HfSTe (space group P6₃mc, #186) / LDA / mean atomic volume: 23.9 Å³ per atom
YIn4N5 (space group I4/m) / PBEsol / mean atomic volume: 12.9 Å³ per atom
TiNbO4 (space group Cmmm) / r2SCAN / mean atomic volume: 11.1 Å³ per atom
MgZnO₂ (space group P3m1, #156), pressurized to 15 GPa / MACE-MPA-0 (machine-learned potential) / mean atomic volume: 11.1 Å³ per atom
lead zirconate (PbZrO₃) (space group P4mm, #99), biaxial ε∥ = +0.75%, (100) plane / PBE / mean atomic volume: 15.1 Å³ per atom; vs experimental value: unstrained PbZrO3 (Pbam): volume 14.27 Å³/atom (100 K, diffraction)
Na2PbNP (space group P4/mmm) / PET-OMat-S (machine-learned potential) / mean atomic volume: 20.0 Å³ per atom
Nb₅N₆ (space group P6₃/mcm, #193) / PET-OMat-S (machine-learned potential) / mean atomic volume: 11.4 Å³ per atom; vs experimental value: volume 11.02 Å³/atom (diffraction)
GaSc₂N₃ (space group P3m1, #156) / MACE-MPA-0 (machine-learned potential) / mean atomic volume: 12.8 Å³ per atom